Calculated properties

HSE06 gives BaTiMnP2O (Pmmm) (on the lattice of BaTiMnAs2O) (remark: doubtful; without LO-TO splitting) a highest zone-center phonon of 511 cm-1.
r2SCAN predicts that InGaAlN3 (P3m1) (remark: without LO-TO splitting) has a highest zone-center phonon of 764 cm-1.
DSH predicts that Be2Li3NaS4 (No. 8) (under an applied pressure of 2 GPa) has a calculated band gap of 5.99 eV.
PBEsol predicts that GaCd2NaS4 (No. 121) has a volume of 23.8 Å³/atom.
MS2 gives Lu2TeSeH2 (No. 187) a calculated band gap of 1.78 eV.
BEEF-vdW predicts that Mo2PtWS8 (No. 187) has a density of states within about 0.4 eV of the Fermi level of 0.235 states/eV per atom.
TM gives Au2Ge2BiSb (No. 6) (uniaxial strain ε = +0.5% along [001]) a density of states within about 0.2 eV of the Fermi level of 0.456 states/eV per atom.
r²SCAN+D3(BJ) gives PtHfS4 (No. 164) (+1% equibiaxial strain in (0001)) a volume of 20.8 Å³/atom.
RPA@r²SCAN predicts that VTaHfC2 (No. 5) has an energy of mixing from HfV2C2 and HfTa2C2 in the Immm structure of 23.74 meV/atom.
PBEsol gives EuOH (R-3m) (-1.5% biaxial strain in the (0001) plane) a magnetic moment of 2.00 μB/atom.
r2SCAN predicts that Na2KH2F (No. 38) has a calculated band gap of 4.07 eV.
MACE-MPA-0 (machine-learned potential) gives HgMg5O6 (No. 123) a lowest optical phonon at the zone centre (negative if imaginary) of -120.6 cm⁻¹.
PBEsol predicts that Ba2LaZrO6 (C2/m) (-0.8% uniaxial strain along [010]) (remark: without LO-TO splitting) has a highest zone-center phonon of 675 cm-1.
optPBE-vdW predicts that Sr4OSe3 (No. 166) has a lowest optical phonon at the zone centre (negative if imaginary) of 56.30 cm⁻¹.
HSE06 predicts that AgAlSe2 (silver aluminium selenide) (No. 156) (uniaxial strain ε = +1.5% along [1-100]) has a volume of 21.6 Å³/atom. As measured, unstrained AgAlSe2 (I-42d) has a volume of 23.83 Å³/atom (diffraction).
MACE-MPA-0 (machine-learned potential) predicts that Al3Ag2Ta (No. 99) (remark: doubtful: the cell is unstable against strain in DFT) has an elastic constant C44 of 20.59 GPa, a Poisson's ratio (Hill average) of 0.388, a longitudinal speed of sound in a polycrystal of 4.278 km/s, a transverse speed of sound in a polycrystal of 1.833 km/s and an elastic Debye temperature of 242.1 K.